DFT results

Calculations on In7AlAs8 (space group Pmm2) (+4.5% biaxial strain in the (001) plane, other dimensions held) with DFT-PBEsol yield a theoretical VBM–CBM gap of 0.00 eV.

With DFT-PBEsol, we obtain for Y₂InN₃ (space group P-3m1) a volume per atom of 13.7 Å³ per atom.

With PBEsol+D3(BJ), we obtain for NaLiTe2 (space group P63/mmc) (+1.5% biaxial strain in the (0001) plane) an electronic DOS in a window of about ±0.2 eV centered on the Fermi energy of 0.050 states/eV per atom.

With DFT-PBE, we obtain for CoRh (space group C2/m) a crystallographic density Dx of 10.61 g/cc, an average nearest-neighbor distance ⟨dNN⟩ of 2.546 angstrom, an a-axis length of 8.708 angstrom, a unit-cell edge length b of 2.646 angstrom, a length of lattice vector c of 4.491 angstrom and a lattice angle β of the conventional cell of 101.6 degrees.

Calculations on dicopper telluride (Cu₂Te) (space group I4₁/amd) with PET-OMAD-S (machine-learned potential) yield a volume per atom of 19.8 Å³ per atom.

With GLLB-SC, we obtain for SrAs₂O₆ (space group P-31m) (at 2 GPa) a theoretical minimum direct energy gap of 6.795 eV.

Calculations on Hf₂CrN₃ (space group I4/mmm) with PET-OMat-S (machine-learned potential) yield a B0 of 238 GPa.

With DFT-PBE, we obtain for Fe₈Co₇Ni (space group P4/mmm) (+2% isotropic strain within the (001) plane) a magnetic moment per atom of 2.19 μB/atom.

With DFT (LDA), we obtain for InGa5N6 (space group Cm) (+2% uniaxial strain along [001]) a volume per atom of 11.9 Å³ per atom.

Calculations on NbNi₂Zn (space group P4/mmm) with DFT-PBEsol yield an electronic DOS in a window of about ±0.2 eV centered on the Fermi energy of 0.560 states/eV per atom and an average band velocity magnitude at EF of 4.210 10⁵ m/s.

Calculations on Hg2NBr (space group R3m) (at 4 GPa) with PBE+D3(BJ) yield a ΔV/V of -7.463 %.

Measurements on TiRh (Pm-3m) find a = 3.126 Å (CsCl type, 1273 K, X-ray diffraction). Measurements on TiRh (phase not stated) find a density of 8.31 g/cm³. Calculations on B2 TiRh (space group Pm-3m) with DFT-PBEsol yield a crystallographic density Dx of 8.600 g/cc, an average nearest-neighbor distance ⟨dNN⟩ of 2.664 angstrom, an a-axis length of 3.076 angstrom and an average Ti-site bond length (8 nearest neighbors) of 2.664 angstrom.

Calculations on In₃NPAs (space group P3m1) with DFT-PBEsol yield an electronic DOS in a window of about ±0.2 eV centered on the Fermi energy of 0.120 states/eV per atom.

Calculations on PtAu3 (space group Pm-3m) (on the lattice of Ru3Pt) with DFT-PBE (remark: doubtful) yield a B0 of 478 GPa.

With PBE+U, we obtain for Na₂Mn₃Ge₅O₁₄ (space group P-1) an a-axis length of 6.127 angstrom, a unit-cell edge length b of 7.124 angstrom and a length of lattice vector c of 7.909 angstrom.

Calculations on TaGe₂Sb (space group P3m1) with rev-vdW-DF2 yield a ΔHf of 0.35 eV/atom.

Calculations on Al4As3P (space group P-43m) with PET-OMat-S+D3(BJ) (machine-learned potential) yield a volume per atom of 22.1 Å³ per atom.

Calculations on KLaHfTiO₆ (space group F-43m) with DFT-PBEsol yield a crystallographic density Dx of 6.519 g/cc, an average nearest-neighbor distance ⟨dNN⟩ of 2.130 angstrom, an a-axis length of 7.989 angstrom and an average Ti-site bond length (6 nearest neighbors) of 1.943 angstrom.

Calculations on PdNiGe (space group P3m1) with PET-OMat-S (machine-learned potential) yield a ΔHf of -0.30 eV/atom.

As measured, unstrained Ba2NiMoO6 (Fm-3m) has an ordered moment of 2.04 μB (for Ni, neutron powder diffraction). Calculations on Ba₂NiMoO₆ (space group Fm-3m) (at the lattice parameters of Sr₂NiMoO₆) with PBE+U yield a largest local magnetic moment (spin contribution) of 1.711 μ_B.

Calculations on Ti₄CN₃ (space group C2/m) (+2.25% biaxial strain in (001), no Poisson relaxation) with DFT-r2SCAN yield an average nearest-neighbor distance ⟨dNN⟩ of 2.134 angstrom, a shortest C nearest-neighbour distance of 2.125 angstrom and a maximum first-shell bond length around carbon of 2.157 angstrom.

Experiment gives unstrained Sr2CuWO6 (I4/m) a volume of 12.40 Å³/atom (diffraction). With DFT-PBE, we obtain for double perovskite strontium copper tungstate (uniaxially strained by -1.5% along [100]) a volume per atom of 12.8 Å³ per atom.

Calculations on Cd2AsCl (space group R3m) (+2.4% biaxial strain in the (0001) plane, other dimensions held) with PET-OMAD-S (machine-learned potential) (remark: without LO-TO splitting) yield a maximum zone-center phonon frequency (no LO-TO splitting) of 209 cm^-1.

Experiment gives Co2FeAl (Fm-3m) a saturation moment per atom of 1.32 μB (L2_1, 4 K). With LAK, we obtain for full-Heusler Co₂FeAl a magnetic moment per atom of 1.26 μB/atom.

Calculations on Sr₂RuSnO₆ (space group C2/m) with SCAN yield a magnetic moment per atom of 0.20 μB/atom.

Calculations on Ga4P3N (space group P-43m) with GFN1-xTB (tight binding) yield a volume per atom of 20.1 Å³ per atom.

Calculations on KLi6BiO6 (space group R-3m) with MACE-MPA-0 (machine-learned potential) yield a ΔHf of -1.81 eV/atom.

With DFT-PBEsol, we obtain for SrPd₂As₂ (space group I4/mmm) a volume per atom of 19.4 Å³ per atom.

Calculations on Cd₂MgSe₃ (space group P3m1) with DFT-PBE yield a mh* (harmonic average over directions) of 0.268 mₑ.

Calculations on Ta₃W₂Cr₃N₄ (space group P4mm) (at 6 GPa) with DFT-PBE yield a ΔV/V of -1.856 %.

Calculations on Ga2NP (space group P3m1) with PET-OMAD-S (machine-learned potential) yield a ΔHf of -0.28 eV/atom.

Calculations on SrMgI₄ (space group R-3m) with rev-vdW-DF2 yield a theoretical minimum direct energy gap of 2.099 eV.